{"formula": "CaZnP", "sg": "C2/m, no. 12", "case": "+1% [010] uniaxial strain", "xc": "HSE12s", "calculated minimum direct band gap [eV]": 1.223, "strain energy [meV per atom]": 0.565, "uniaxial stress (tension positive) [GPa]": 0.815}
{"formula": "orthorhombic bismuth metasilicate", "sg": "Cmc21, no. 36", "xc": "DD-RSH-CAM", "calculated minimum direct band gap [eV]": 4.876}
{"formula": "Sr2InTaO6", "sg": "C2/m, no. 12", "case": "keeping the Sr2GaTaO6 lattice", "xc": "hybrid DFT (HSE06)", "calculated minimum direct band gap [eV]": 6.394, "measured": "unstrained Sr2InTaO6 (P21/c): band gap 3.84 eV (powder, diffuse reflectance)"}
{"formula": "SrCoO6I", "sg": "P312, no. 149", "case": "keeping the SrRhO6I lattice", "xc": "BLYP", "calculated minimum direct band gap [eV]": 0.555}
{"formula": "Sn2PtS3Se3", "sg": "Cm, no. 8", "xc": "DD-RSH-CAM", "calculated minimum direct band gap [eV]": 1.933}
{"formula": "In4Al3P6Sb", "sg": "Cm, no. 8", "case": "under +1.5% shear between [001] and [010]", "xc": "GW (G0W0 from PBEsol)", "calculated minimum direct band gap [eV]": 1.682}
{"formula": "Hg4ZnSe2Te3", "sg": "Imm2, no. 44", "xc": "r2SCAN+SOC", "remark": "doubtful: the gap is so narrow that the bands may be crossed or inverted", "calculated minimum direct band gap [eV]": 0.056}
{"formula": "MgHg2S3", "sg": "Cmc21, no. 36", "xc": "GW (G0W0 from PBEsol)", "calculated minimum direct band gap [eV]": 1.367}
{"formula": "zinc-blende cadmium(II) oxide", "case": "pressure: 9 GPa", "xc": "TPSSh", "calculated minimum direct band gap [eV]": 0.443, "measured": "CdO (Fm-3m) at ambient pressure: smallest direct gap 2.28 eV (100 K, thermoreflectance)"}
{"formula": "AlWN3", "sg": "Ama2, no. 40", "xc": "evGW0@PBEsol", "calculated minimum direct band gap [eV]": 3.196}
{"formula": "Zn5S2Se3", "sg": "R3m", "xc": "hybrid DFT (HSE06)", "calculated minimum direct band gap [eV]": 2.515, "measured": "ZnS0.4Se0.6 (alloy, F-43m): band gap 2.83 eV (film, optical transmittance)"}
{"formula": "SrMgTe2", "sg": "R-3m, no. 166", "case": "keeping the CaMgTe2 lattice", "xc": "DFT (PBEsol)", "calculated minimum direct band gap [eV]": 2.312}
{"formula": "Mg4ZnS3Se2", "sg": "R3m, no. 160", "xc": "hybrid DFT (HSE06)", "calculated minimum direct band gap [eV]": 3.268}
{"formula": "zinc-blende beryllium sulphide", "sg": "F-43m, no. 216", "case": "+2% strain along the [001] axis, no transverse cell relaxation", "xc": "DFT (r2SCAN)", "calculated minimum direct band gap [eV]": 6.175}
{"formula": "MgZnSn2As4", "sg": "I-4, no. 82", "case": "(100)-plane biaxial strain: +2%", "xc": "LC-ωPBE", "calculated minimum direct band gap [eV]": 5.233, "strain energy [meV per atom]": 5.993, "average in-plane stress (tensile positive) [GPa]": 1.871}
{"formula": "Y2SiMoO8", "sg": "I-4", "case": "+1.2% biaxial strain in the (001) plane", "xc": "hybrid DFT (HSE06)", "calculated minimum direct band gap [eV]": 3.840}